{"compound": "Mg₃CdO₄", "space_group": "#221", "system": "-1% (111) biaxial strain", "method": "PBE", "remark": "doubtful", "direction-averaged hole mass m_h (harmonic mean) [m_0]": 0.730}
{"compound": "HfNb₂GeO₈", "space_group": "#8", "method": "PBE", "ρ_calc [g/cm³]": 5.450, "average nearest-neighbor distance [Å]": 1.936, "cell parameter a [Å]": 11.14, "b-axis lattice constant [Å]": 3.920, "unit cell dimension c [Å]": 8.199, "angle between the a and c axes of the conventional cell [°]": 106.1}
{"compound": "InAlO₃", "space_group": "#167", "method": "PBEsol", "remark": "without LO-TO splitting", "highest optical phonon frequency at Γ [cm⁻¹]": 703}
{"compound": "monoclinic H₂CdO₂", "system": "ε_[100] = +2%, uniaxial", "method": "PET-OMAD-S (machine-learned potential)", "cell volume per atom [Å³ per atom]": 9.8, "observed": "unstrained H2CdO2 (Cm): volume 9.85 Å³/atom (diffraction)"}
{"compound": "Ge₂SbGaSe₅", "space_group": "#156", "method": "vdW-DF-C09", "cell volume per atom [Å³ per atom]": 23.6}
{"compound": "AuAg", "space_group": "#166", "system": "R3̄m starting geometry", "method": "SCAN", "density of electronic states g(E) within roughly 0.2 eV on either side of the Fermi level [states/eV per atom]": 0.265, "mean Fermi velocity ⟨v_F⟩ [10⁵ m/s]": 13.37}
{"compound": "SrSiP₂", "space_group": "#156", "method": "rVV10", "cell volume per atom [Å³ per atom]": 27.2}
{"compound": "Ge2Sb2S2Te3", "space_group": "Cm", "method": "r²SCAN", "direction-averaged hole mass m_h (harmonic mean) [m_0]": 0.177}
{"compound": "B3N2As", "space_group": "P63/mmc", "method": "rVV10", "cell volume per atom [Å³ per atom]": 12.6}
{"compound": "orthorhombic CsPbBr₃", "space_group": "#62", "system": "ε = +2% along [100], all other strain components zero", "method": "HSEsol", "computed minimum direct energy gap [eV]": 3.787}
{"compound": "CPb₃", "space_group": "#115", "system": "+2% (001) biaxial strain", "method": "PBE", "remark": "doubtful", "strain-induced change in total energy [meV atom⁻¹]": 4.218}
{"compound": "Hf₂NbO₆", "space_group": "#164", "method": "r2SCAN+rVV10", "remark": "doubtful: it includes the strain energy of another functional's geometry", "E_form [eV per atom]": -3.43}
{"compound": "rutile (TiO₂)", "method": "PBE0", "computed band gap E_g [eV]": 4.19, "observed": "band gap 3.05 eV (rutile)"}
{"compound": "Rb₃Cl₂Br", "space_group": "#187", "system": "ε = +2.4% along [0001], all other strain components zero", "method": "HSE06@PBE", "computed minimum direct energy gap [eV]": 5.229}
{"compound": "ScSbSeTe₂", "space_group": "#8", "method": "PBE+D3(BJ)", "Sc-site bond length averaged over the 5 nearest neighbours [Å]": 2.912}
{"compound": "CuO", "space_group": "#186", "method": "LDA", "cell volume per atom [Å³ per atom]": 10.8, "observed": "CuO (C2/c): volume 9.85 Å³/atom (diffraction)"}
{"compound": "WMoS₂Se₂", "space_group": "#187", "system": "-3% (0001) biaxial strain", "method": "PBE+D3(BJ)", "min. optical phonon freq. at Γ (imag. as negative) [cm⁻¹]": 35.18}
{"compound": "MgZn₄O₅", "space_group": "#12", "system": "ε_biax = -1.5% in the (001) plane, all other strains zero", "method": "r2SCAN+D4", "remark": "doubtful", "direction-averaged hole mass m_h (harmonic mean) [m_0]": 0.877}
{"compound": "Hf₂SSe₃", "space_group": "#156", "method": "rev-vdW-DF2", "computed minimum direct energy gap [eV]": 1.219, "observed": "Hf2SSe3 (alloy, P-3m1): band gap 1.35 eV (300 K, optical absorption edge)"}
{"compound": "Al₂PSb", "space_group": "#160", "system": "-1% (101̄0) biaxial strain", "method": "HSE06", "computed minimum direct energy gap [eV]": 1.076}
{"compound": "SiGe", "space_group": "#156", "system": "ε_biax = +1.5% in the (0001) plane, all other strains zero", "method": "GW (G₀W₀@PBEsol)", "computed minimum direct energy gap [eV]": 1.171}
{"compound": "Na₂TaNbO₆", "space_group": "#38", "system": "ε_[010] = +2.4%, uniaxial", "method": "PBE", "longest Ta bond length in the first coordination shell [Å]": 2.108, "mean transverse normal strain [%]": -0.628}
{"compound": "Ga₂Al₂PAs₃", "space_group": "#115", "system": "-0.5% (001) biaxial strain", "method": "LDA", "direction-averaged hole mass m_h (harmonic mean) [m_0]": 0.178}
{"compound": "SnSb₂Se₂Te₂", "system": "2D sheet", "method": "rVV10", "cell parameter a [Å]": 4.249, "average nearest-neighbor distance [Å]": 2.975, "thickness between the outermost atoms [Å]": 11.28}